DFT results

Compound; Space group; System; Theory; Result; experiment
ScSiTe₃; R3̄, rhombohedral; -; r2SCAN+D4; volume 30.9 Å³ per atom; -
K₂LiCuF₆; Fm3̄m, cubic; -; HSE06; volume 12.7 Å³ per atom; -
Li₆Zr₄S₁₁; C2/m, monoclinic; -; r2SCAN; static dielectric constant 29.3; -
CsCu2S2; Imm2; -; r2SCAN+rVV10; formation energy -0.69 eV per atom; -
KNiP; I4/mmm, tetragonal; -; PBEsol; formation energy -0.38 eV per atom; -
BSeBr; Pnma; -; r2SCAN+rVV10; calculated band gap 1.98 eV; -
BaGa₄; I4/mmm, tetragonal; -; phonons alone in PBEsol, at 300 K; mean free path of electrons at 300 K 10.4 nm; -
RhCuH₂; P4/mmm, tetragonal; element: H; PET-OMAD, harmonic (on a structure that the potential relaxed and DFT didn't); "lowest optical phonon at Γ (negative if imaginary) by a learned potential 170 cm⁻¹; highest phonon at Γ without the LO shift by a learned potential 1015 cm⁻¹; lowest phonon among the waves that double the cell (negative if imaginary) by a learned potential 70 cm⁻¹; most imaginary phonon (negative, or 0 if there is none) by a learned potential 0 cm⁻¹; top of the phonon spectrum by a learned potential 1227 cm⁻¹; mean phonon frequency by a learned potential 426 cm⁻¹"; -
Na₂HgSiTe₄; I4̄2m, tetragonal; -; HSE06; volume 35.6 Å³ per atom; -
ScHfZr₂; P6̄m2, hexagonal; -; r2SCAN; net magnetic moment 0.00 μB per atom; -
lithium aluminium chloride (LiAlCl₄); Pc, monoclinic; -; LDA; "depth of absorption at 30.4 nm by TDDFT 479.0 nm; depth of absorption at 58.4 nm by TDDFT 13.8 nm; reflectance at 30.4 nm by TDDFT 0.24 %; reflectance at 58.4 nm by TDDFT 6.8 %; depth of absorption at 30.4 nm over that at 58.4 nm 34.8"; -
LiTlHPO₃; P3, trigonal; -; r2SCAN+rVV10; formation energy -1.76 eV per atom; -
SrCaPt; Pnma, orthorhombic; wavelength: 633, thickness: 10; PBEsol; "least plasma energy over polarisations 2.37 eV; ratio of the second-greatest to the greatest of the three principal plasma energies 0.99; reflectance at 633 nm 63 %; plasmonic quality −ε1/ε2 at 633 nm 0.65; lightness L* 80; redness a* -5"; -
CsKSnClF₃; C2/m, monoclinic; -; r2SCAN+rVV10; "density 3.43 g/cm³; energy above competing phases 68 meV/atom; cohesive energy 3.87 eV/atom"; -
CdCl2; R-3m; -; r2SCAN+rVV10; formation energy -1.43 eV per atom; formation enthalpy -391.5 kJ/mol (C19, 298.15 K)
LiPdTe; P4/nmm, tetragonal; -; r2SCAN; net magnetic moment 0.00 μB per atom; -
Sr(HF)2(HF2)F; Pcca; -; r2SCAN; formation energy -2.54 eV per atom; -
LaIr₂; Fd3̄m, cubic; -; r2SCAN; "density 15.22 g/cm³; energy above competing phases -116 meV/atom; cohesive energy 6.84 eV/atom; states at Fermi level 0.31 per eV per atom"; -
ZnAlCl4; P-3; -; r2SCAN; "density 2.31 g/cm³; energy above competing phases 21 meV/atom; cohesive energy 3.22 eV/atom"; -
aluminium hydride (AlH₃); Pm3̄m, cubic; -; HSE06; calculated least direct gap 5.23 eV; AlH3 (R-3c): optical gap 3.72 eV (powder, UV-vis diffuse reflectance absorption edge)
thorium nitride fluoride (ThNF); P4/nmm, tetragonal; -; HSE06; "calculated least direct gap 4.09 eV; density 9.19 g/cm³; energy above competing phases -129 meV/atom"; ThNF (R-3m): band gap 3.0 eV (approximate experimental value)
LuAsO4; I41/amd; -; r2SCAN; static dielectric constant 9.6; -
LiBaInAs₂; P2₁/c, monoclinic; -; r2SCAN+rVV10; volume 26.7 Å³ per atom; -
vacancy-ordered double perovskite cesium hexaiodoplatinate(IV); -; -; r2SCAN+rVV10 with independent particles and r2SCAN+rVV10's gap; "electronic permittivity by independent particles 6.54; spread of the onset of absorption between polarisations 0.00 eV"; -
Li₂MgTl; Fm3̄m, cubic; -; r2SCAN; formation energy -0.22 eV per atom; -
MgCdSn2P4; Pc; -; r2SCAN with independent particles and r2SCAN's gap; "electronic permittivity by independent particles 9.34; spread of the onset of absorption between polarisations 0.12 eV"; -
HfCu₂Zn; Fm3̄m, cubic; -; r2SCAN; formation energy -0.21 eV per atom; -
ThSiTe; I4/mmm; -; r2SCAN; net magnetic moment 0.00 μB per atom; -
Zn₂TeI₂; R3̄m, rhombohedral; -; HSE06+D3; volume 32.3 Å³ per atom; -
Ti3Pd5; P4/mmm; -; r2SCAN; "width of the hyperbolic range of photon energy 0.00 eV; chroma C* 3; lightness L* 76; redness a* -3; yellowness b* 1; least plasma energy over polarisations 2.69 eV"; -
Ba2YTaO6; I4/m; -; HSE06; calculated band gap 5.08 eV; Ba2YTaO6 (Fm-3m): band gap 4.6 eV (powder, diffuse reflectance)
Cs2RbYF6; Fm-3m; -; HSE06; "electronic permittivity 2.04; lowest optical vibration at Γ -71 cm⁻¹; highest vibration at Γ, with the longitudinal shift 482 cm⁻¹"; -